Calculated properties

Task: estimate the DFT (r2SCAN) result for tetragonal Rb3IrO4 (No. 139).
Answer: lattice constant a 6.542 Å and lattice constant c 7.412 Å

Q: What does r²SCAN+rVV10 give for Cl(F) (next to 2 Co) in orthorhombic Ag2CoAlF7 (No. 74) (substitution level 1/28)?
A: The net spin moment of the cell is 12 μB and the largest spin moment on one atom is 2.713 μB.

Q: What does hybrid DFT (HSE06) give for cubic Ba2TiSnO6 (No. 225)?
A: The calculated widest gap near the Fermi level is 4.530 eV and the calculated gap between filled and empty levels is 4.530 eV.

Task: estimate the hybrid DFT (HSE06) result for Au substituting for Pd (4-fold site) in Pd2Si (P31m) (1 in 18).
Answer: substitution energy 1.37 eV

Q: What does optPBE-vdW give for rock salt hafnium carbide?
A: The density of states within about 0.4 eV of the Fermi level is 0.139 states/eV per atom.

Q: What does r²SCAN+rVV10+SOC give for cubic ZrAu2Ga(1 1 0) surface (No. 225) (thickness t = 4.6 Å) (remark: doubtful: it includes the strain energy of another functional's geometry)?
A: The surface energy is 1.36 J/m².

Task: estimate the DFT (LDA) result for orthorhombic selenium dioxide (No. 26).
Answer: calculated widest gap near the Fermi level 3.252 eV and calculated gap between filled and empty levels 3.252 eV

Q: What does PET-OMat-S (machine-learned potential) give for the (110) surface of Mg5Zn (P4/mmm) (6.7 Å film)?
A: The surface energy is 0.63 J/m².

Q: What does DFT-PBEsol give for orthorhombic Y3Mn4Sn4 (No. 71)?
A: The energy of formation is -0.29 eV per atom.

Q: What does SevenNet-l3i5 (machine-learned potential) give for Va(W)⁰ in cubic V6WGe (No. 200) (32 atoms per supercell, pure elements as reference)?
A: The defect formation energy is 2.19 eV.

Task: estimate the rev-vdW-DF2 result for orthorhombic ZrW2MoS8 (No. 25).
Answer: volume 18.8 Å³ per atom

Task: estimate the DFT-PBEsol result for monoclinic ordered Sn0.25Si0.75Se2 (No. 5).
Answer: energy of formation -0.38 eV per atom

Task: estimate the PBEsol+DMFT result for WMo2Cr (F-43m).
Answer: largest lasting moment of a d shell in the paramagnet 0.191 μB and largest instantaneous moment of a d shell 1.950 μB

Task: estimate the vdW-DF3-opt2 result for monoclinic PtPd2Ag6(1 0 0) surface (No. 12) (thickness t = 16.9 Å).
Answer: work function 4.72 eV

Task: estimate the DFT-PBEsol result for Zn3CuS4 (P-43m).
Answer: bulk modulus 81 GPa

Q: What does hybrid DFT (HSE06) give for a neutral N vacancy (next to 3 Al and 1 In) in Sc3In2Al3N8 (P3m1) (48-atom cell, from the pure elements) (remark: doubtful: it includes the strain energy of another functional's geometry)?
A: The defect formation energy is 4.24 eV.

Q: What does r²SCAN+SOC give for Zn substituting for Pt (site 3 of 4) in MoPt9In2 (P4/mmm) (1 in 18)?
A: The density of states within about 0.4 eV of the Fermi level is 0.545 states/eV per atom.

Task: estimate the DFT (LDA) result for Ag substituting for Mg (next to 2 Al, 2 In and 8 Mg) in Mg6InAl (P4/mmm) (16.7% Ag).
Answer: density of states within about 0.4 eV of the Fermi level 0.385 states/eV per atom

Q: What does MACE-MPA-0 (machine-learned potential) give for In(Au)⁰ (11-fold site) in trigonal CoPdAu2In (No. 156) (30 atoms per supercell, pure elements as reference)?
A: The defect formation energy is -0.01 eV.

Q: What does hybrid DFT (HSE06) give for trigonal Rb2OsF6 (No. 164)?
A: The largest spin moment on one atom is 1.688 μB.

Q: What does DFT (r2SCAN) give for tetragonal Ti5Pd3(1 1 0) surface (No. 123) (thickness t = 6.1 Å)?
A: The surface energy is 2.02 J/m².

Q: What does OFR2 give for m-lanthanum vanadate?
A: The calculated widest gap near the Fermi level is 3.739 eV and the calculated gap between filled and empty levels is 3.739 eV.
Experiment gives LaVO4 (P21/c) an optical gap of 3.4 eV (roughly, from a Tauc plot that assumes an indirect gap, at room temperature, by diffuse reflectance, on a polycrystal).

Task: estimate the HSE12s result for the (001) surface of TiPdP (Pnma) (3.6 Å film) (remark: doubtful: it includes the strain energy of another functional's geometry).
Answer: surface energy 1.84 J/m²

Task: estimate the hybrid DFT (HSE06) result for tetragonal Ag4Zn5Al (No. 123).
Answer: calculated band gap 0.00 eV

Task: estimate the hybrid DFT (HSE06) result for monoclinic Pd5Al6 (No. 12).
Answer: calculated band gap 0.00 eV

Task: estimate the MACE-MPA-0 (machine-learned potential) result for As substituting for Se in Zn3Se2Te (I-4m2) (1 in 10).
Answer: substitution energy 1.22 eV

Task: estimate the r²SCAN+rVV10 result for orthorhombic zinc orthovanadate (No. 64).
Answer: energy of formation -2.19 eV per atom

Task: estimate the hybrid DFT (HSE06) result for a slab model of the (10-10) surface of MgCu3Zn2 (approximately 11 Å thick, with Pt on the outermost Cu sites).
Answer: density of states within about 0.2 eV of the Fermi level 0.252 states/eV per atom

Q: What does SOGGA give for rhombohedral ordered Ba0.5Sr0.5Te (No. 160)?
A: The calculated widest gap near the Fermi level is 1.622 eV and the calculated gap between filled and empty levels is 1.622 eV.

Q: What does hybrid DFT (HSE06) give for a slab model of the (11-20) surface of Y2PtAs2 (film thickness ~8 Å, plane indexed on the ordered lattice, Ni replacing the outermost Pt atoms)?
A: The electron affinity is 3.34 eV.

Task: estimate the hybrid DFT (HSE06) result for In(Ge) (site 4 of 4) in triclinic Ge4C (No. 2) (substitution level 1/24).
Answer: substitution energy 1.14 eV

Task: estimate the DFT (r2SCAN) result for Sr(i)⁰ in trigonal SrCuTeO6 (No. 149) (27-atom host supercell).
Answer: density of states within about 0.4 eV of the Fermi level 0.128 states/eV per atom and largest spin moment on one atom 0.988 μB